Simulation summary

Within r2SCAN+D3(BJ), N-site O (O(N)) in VNCl₄ (No. 2) (1 in 6) is found to have a lattice constant a of 5.907 Å, a lattice constant b of 7.193 Å, a lattice constant c of 7.436 Å, a mean distance from the doped site to its 2 nearest neighbours of 1.672 Å and a change in volume per atom of -0.318 %. Hf₄Zr₂FeAs₂ (No. 38) was studied in r2SCAN, where its bulk modulus equals 139 GPa. Within HSE06, BaGaTaO5 (C2/c) is found to have a formation energy of -2.76 eV/atom. When Y2Si2O7 (C2/m) is measured, a = 6.875, b = 8.97, c = 4.721 Å (powder diffraction, on the paper's own axes). thortveitite-type YPS was studied in HSE06, where its lattice constant a equals 6.863 Å, its lattice constant b equals 8.997 Å and its lattice constant c equals 4.737 Å.